Calculated properties

DFT-PBEsol run on MoPt3Ni3 [P63/m] finished: ΔE_f = -0.1 eV atom⁻¹
DFT-PBEsol run on AgBS2 [P21] finished: ΔE_f = -0.2 eV atom⁻¹
hybrid DFT (HSE06) run on LaPtGe2 [Cmcm] (remark: doubtful: it includes the strain energy of another functional's geometry) finished: ΔE_f = -1.1 eV atom⁻¹
DFT-PBEsol run on SrPtO3 [Cmcm] finished: ΔE_f = -1.6 eV atom⁻¹
rev-vdW-DF2 run on GeSb2SeTe3 [Pm], nanosheet, 1 layer finished: ΔE_f = -0.1 eV atom⁻¹
PET-MAD-S 1.6 (machine-learned potential) run on SnAu [Pm-3m] finished: ΔE_f = 0.1 eV atom⁻¹; vs experiment: SnAu (P63/mmc): formation enthalpy -30.5 kJ/mol (at 273 K, by metal solution calorimetry)
DFT (r2SCAN) run on Hf4InGaC2 [C2/m] finished: ΔE_f = -0.9 eV atom⁻¹
WC run on PbCd3Se2TeS [Fmm2] (remark: doubtful: it includes the strain energy of another functional's geometry) finished: ΔE_f = -0.4 eV atom⁻¹
hybrid DFT (HSE06) run on Ba3P2O2Se6 [P-3m1] finished: ΔE_f = -1.7 eV atom⁻¹
MACE-MPA-0 (machine-learned potential) run on ScTiSnN [P63mc] finished: ΔE_f = -1.2 eV atom⁻¹
r2SCAN+rVV10 run on PdSn [P63/mmc] finished: ΔE_f = -0.5 eV atom⁻¹
PET-OMat-S (machine-learned potential) run on NdP [Fm-3m] finished: ΔE_f = -1.6 eV atom⁻¹
PET-OMAD-S (machine-learned potential) run on Pd3AuSn6 [R-3m] finished: ΔE_f = -0.4 eV atom⁻¹
r2SCAN+rVV10 run on Nb4GeSe8 [C2/m] finished: ΔE_f = -0.9 eV atom⁻¹
vdW-DF3-opt1 run on CdZn3Se2Te2 [R3m] (remark: doubtful: it includes the strain energy of another functional's geometry) finished: ΔE_f = -0.5 eV atom⁻¹
optB88-vdW run on ScZr3Cu4 [P4/mmm] (remark: doubtful: it includes the strain energy of another functional's geometry) finished: ΔE_f = -0.2 eV atom⁻¹